Simulation summary

compound	symmetry	system	method	E_form [eV/atom]	experimental value
AsMn3Sb2	P6_3/mmc	-	r²SCAN	-0.27	-
Au2Br7Rb	C2	-	r2SCAN+rVV10	-0.51	-
BaI2	I4_1/amd	-	PBE	-1.79	BaI2 (Pnma): formation enthalpy = -605.5 kJ/mol, or -2.092 eV/atom (298.15 K, solution calorimetry)
Cs2F6Se	Fm-3m	non-spin-polarized	r²SCAN	-2.40	-
NaHgO	P4/nmm	-	HSE06	-0.80	-
corundum-type O3Ti2	-	-	r²SCAN	-3.16	formation enthalpy = -1521 kJ/mol (trigonal, 298 K)
F3H3MgO	R3c	-	PBE	-2.08	-
MgPt	P4/mmm	-	r²SCAN	-0.91	MgPt (P213): formation enthalpy = -157 kJ/mol (give or take 0.022, at 298 K, by solution calorimetry)
ordered Bi2Te1.5Se1.5	R-3m	-	r2SCAN+rVV10	-0.37	-
Sc2RhPtGe2	Pnma	-	r²SCAN	-1.04	-
hexagonal H3O3Y	-	-	r2SCAN+rVV10	-2.15	formation enthalpy = -339.5 kcal/mol (298 K)
C9K	C2/m	-	r2SCAN+rVV10	-0.03	-
Ba2Mn2CuAlP4	P42/nmc	-	r²SCAN	-0.96	-
Na2MgF4	Fd-3m	-	r²SCAN	-3.27	-
EuSc2ThO6	Pmn21	-	r²SCAN	-3.77	-
Cd3O6Te	R3	-	r²SCAN	-1.29	-
Br6TeTl2	P4/mnc	-	r2SCAN+rVV10	-0.68	-
IrAsTe	Pca21	-	r²SCAN	-0.51	-
ClO4Rb	Cmcm	-	PBE	-0.64	ClO4Rb (Pnma): formation enthalpy = -103.87 kcal/mol (298 K)
CaGe3NiTm	Pmmn	-	r²SCAN	-0.69	-
AlBa2O6Pa	Fm-3m	-	r²SCAN	-3.48	-
CoLiNiO4	P4_122	-	r2SCAN+U	-1.35	-
Ag2BaHg2S4	P4/nbm	-	r2SCAN+rVV10	-0.68	-
CrGeNb	P-62m	non-spin-polarized	r²SCAN	-0.22	-
BrGaTe	P-3m1	-	r2SCAN+rVV10	-0.64	-
BiNaSi2Sr5	Imm2	-	r²SCAN	-0.58	-
NiAuZn2	Fm-3m	-	r²SCAN	-0.18	-
AuCl4Rb	C2/c	-	PBE	-0.99	formation enthalpy = -614 kJ/mol, or -1.06 eV/atom (isoperibol solution calorimetry)
Al3F13Rb2Tl2	P2/m	-	r2SCAN+rVV10	-3.37	-
AuSnTa6	Pm-3	-	PBE	-0.01	-
NbTaTe	P4/nmm	-	PBE	-0.28	-
TiTc3Ir3B3	P63mc	-	r²SCAN	-0.45	-